compound & symmetry & system & theory & remark & result & experiment \\
\hline
Ca2CuFeO4 & P4/mmm & +1.2% biaxial strain in the (001) plane & PBEsol & - & average DOS within approximately ±0.2 eV of the Fermi level 0.423 states/eV per atom; spin polarization P close to the Fermi level -60.66 %; highest spin moment of any atom 2.812 Bohr magnetons; energy relative to the unstrained structure 2.988 meV per atom; mean in-plane stress σ$_{∥}$ (positive = tensile) 3.883 GPa & - \\
Ti$_{3}$VAl$_{2}$C$_{2}$ & P3m1 & +1% isotropic strain within the (0001) plane & TPSS & - & average DOS within approximately ±0.2 eV of the Fermi level 0.443 states/eV per atom & - \\
AuBi$_{3}$ & P4/mmm & at 4 GPa & WC & - & average DOS within approximately ±0.2 eV of the Fermi level 0.444 states/eV per atom; Fermi velocity averaged over the Fermi surface 11.40 10⁵ m/s & - \\
NbMo3N4 & P2/m & on the lattice of HfMo3N4 & r2SCAN & - & average DOS within approximately ±0.2 eV of the Fermi level 0.475 states/eV per atom & - \\
MnPTe$_{3}$ & C2/m & - & LDA & - & average DOS within approximately ±0.2 eV of the Fermi level 0.425 states/eV per atom; highest spin moment of any atom 2.466 Bohr magnetons & - \\
CuAu-type NiPt & - & - & PBEsol & - & average DOS within approximately ±0.2 eV of the Fermi level 1.494 states/eV per atom; Fermi velocity averaged over the Fermi surface 3.143 10⁵ m/s; spin polarization P close to the Fermi level -44.53 %; highest spin moment of any atom 0.691 Bohr magnetons & Ni0.5Pt0.5 (alloy, Fm-3m): ordered moment = 0.28 μB (for Ni, magnetic diffuse neutron scattering) \\
RuNiCuAl & P4mm & - & PBEsol & - & average DOS within approximately ±0.2 eV of the Fermi level 1.001 states/eV per atom & - \\
NbMoS2Se2 & P3m1 & - & PBE & - & average DOS within approximately ±0.2 eV of the Fermi level 0.464 states/eV per atom & - \\
Co3Pd & C2/m & - & WC & - & average DOS within approximately ±0.2 eV of the Fermi level 0.995 states/eV per atom; spin polarization P close to the Fermi level -71.49 %; highest spin moment of any atom 1.774 Bohr magnetons & - \\
simple cubic Sb & - & at 6 GPa & WC & - & average DOS within approximately ±0.2 eV of the Fermi level 0.456 states/eV per atom; Fermi velocity averaged over the Fermi surface 16.27 10⁵ m/s & - \\
Fe$_{4}$Co$_{3}$Mn & P4/mmm & - & LDA & - & average DOS within approximately ±0.2 eV of the Fermi level 1.150 states/eV per atom; spin polarization P close to the Fermi level -20.98 %; highest spin moment of any atom 2.607 Bohr magnetons & - \\
ordered Si$_{0.5}$Ge$_{0.125}$Sn$_{0.375}$ & Cm & +1.2% isotropic strain within the (001) plane & PBE & - & average DOS within approximately ±0.2 eV of the Fermi level 0.033 states/eV per atom; energy relative to the unstrained structure 2.335 meV per atom; mean in-plane stress σ$_{∥}$ (positive = tensile) 1.186 GPa & - \\
TaPt$_{2}$Te$_{6}$ & C2/m & at 1.5 GPa & r²SCAN+D3(BJ) & - & average DOS within approximately ±0.2 eV of the Fermi level 0.444 states/eV per atom & - \\
VN & Fm$\bar{3}$m & fixed NbN cell & PBE & - & average DOS within approximately ±0.2 eV of the Fermi level 1.306 states/eV per atom; Fermi velocity averaged over the Fermi surface 2.677 10⁵ m/s; highest spin moment of any atom 1.089 Bohr magnetons & - \\
NbP & P$\bar{6}$m2 & -0.75% isotropic strain within the (0001) plane & PBEsol & - & average DOS within approximately ±0.2 eV of the Fermi level 0.234 states/eV per atom; Fermi velocity averaged over the Fermi surface 3.109 10⁵ m/s; energy relative to the unstrained structure 1.685 meV per atom; mean in-plane stress σ$_{∥}$ (positive = tensile) -2.200 GPa & - \\
AsSb & R3m & - & r2SCAN & doubtful & average DOS within approximately ±0.2 eV of the Fermi level 0.050 states/eV per atom & - \\
RuNi & R$\bar{3}$m & - & revTPSS & - & average DOS within approximately ±0.2 eV of the Fermi level 1.269 states/eV per atom; Fermi velocity averaged over the Fermi surface 3.743 10⁵ m/s & - \\
ZrN & P6$_{3}$/mmc & +1.6% isotropic strain within the (0001) plane & WC & - & average DOS within approximately ±0.2 eV of the Fermi level 0.255 states/eV per atom & - \\
CoAg & P-6m2 & - & PBE & - & average DOS within approximately ±0.2 eV of the Fermi level 0.984 states/eV per atom; Fermi velocity averaged over the Fermi surface 3.477 10⁵ m/s; spin polarization P close to the Fermi level -69.76 %; highest spin moment of any atom 1.888 Bohr magnetons & - \\
TiTaAl$_{2}$ & Cmmm & - & LDA & - & average DOS within approximately ±0.2 eV of the Fermi level 0.603 states/eV per atom; Fermi velocity averaged over the Fermi surface 4.466 10⁵ m/s & - \\
SnMoSe$_{4}$ & P$\bar{6}$m2 & fixed SnMoS$_{4}$ cell & r2SCAN & - & average DOS within approximately ±0.2 eV of the Fermi level 0.322 states/eV per atom & - \\
Au & Fm$\bar{3}$m & - & WC & - & average DOS within approximately ±0.2 eV of the Fermi level 0.285 states/eV per atom; Fermi velocity averaged over the Fermi surface 13.36 10⁵ m/s; polycrystalline shear modulus in the Voigt-Reuss-Hill approximation 23.42 GPa; Hill-averaged Young's modulus 67.25 GPa; c$_{11}$ 191.3 GPa; c$_{12}$ 165.4 GPa & shear modulus = 27.6 GPa (polycrystal, wire, torsional vibration), Young's modulus = 79 GPa (fcc, 293 K, annealed), C11 = 190 GPa (fcc, 298 K), C12 = 157 GPa (fcc) \\
W$_{3}$Ge$_{2}$Si$_{4}$ & Fmm2 & - & LDA & - & average DOS within approximately ±0.2 eV of the Fermi level 0.132 states/eV per atom & - \\
AuAg & P$\bar{6}$m2 & - & PBE & - & average DOS within approximately ±0.2 eV of the Fermi level 0.296 states/eV per atom & - \\
Lu2Pd2Sn & P4/mbm & on the lattice of Lu2Pd2Pb & PBEsol & - & average DOS within approximately ±0.2 eV of the Fermi level 0.520 states/eV per atom & - \\
CrTaN2 & R-3m & - & PBEsol & - & average DOS within approximately ±0.2 eV of the Fermi level 0.483 states/eV per atom; Fermi velocity averaged over the Fermi surface 5.477 10⁵ m/s; spin polarization P close to the Fermi level -8.80 %; highest spin moment of any atom 1.615 Bohr magnetons & - \\
Th$_{2}$Zn & I4/mcm & - & LDA & doubtful & average DOS within approximately ±0.2 eV of the Fermi level 1.175 states/eV per atom & - \\
tetragonal CsO$_{2}$ & - & -3.6% biaxial strain in (001), no Poisson relaxation & LDA & - & average DOS within approximately ±0.2 eV of the Fermi level 1.993 states/eV per atom; Fermi velocity averaged over the Fermi surface 1.150 10⁵ m/s; energy relative to the unstrained structure 16.27 meV per atom; mean in-plane stress σ$_{∥}$ (positive = tensile) -3.891 GPa & - \\
HfZrTi$_{2}$N$_{4}$ & Cmmm & +1.5% isotropic strain within the (001) plane & PBE & - & average DOS within approximately ±0.2 eV of the Fermi level 0.453 states/eV per atom; energy relative to the unstrained structure 7.707 meV per atom; mean in-plane stress σ$_{∥}$ (positive = tensile) 7.524 GPa & - \\
NbAg & Cmmm & - & optB88-vdW & - & average DOS within approximately ±0.2 eV of the Fermi level 0.806 states/eV per atom; Fermi velocity averaged over the Fermi surface 5.277 10⁵ m/s; polycrystalline shear modulus in the Voigt-Reuss-Hill approximation 39.13 GPa; Hill-averaged Young's modulus 107.1 GPa; ν$_{H}$ 0.369; polycrystalline longitudinal elastic wave velocity v$_{l}$ 4.509 km s⁻¹ & - \\
Si$_{2}$CGe & R3m & -0.5% isotropic strain within the (0001) plane & GFN1-xTB (tight binding) & - & average DOS within approximately ±0.2 eV of the Fermi level 0.132 states/eV per atom & - \\
Ni$_{2}$InSb & Pmn2$_{1}$ & under uniaxial strain of -3% in the [001] direction & PBEsol & - & average DOS within approximately ±0.2 eV of the Fermi level 0.452 states/eV per atom; energy relative to the unstrained structure 2.262 meV per atom & - \\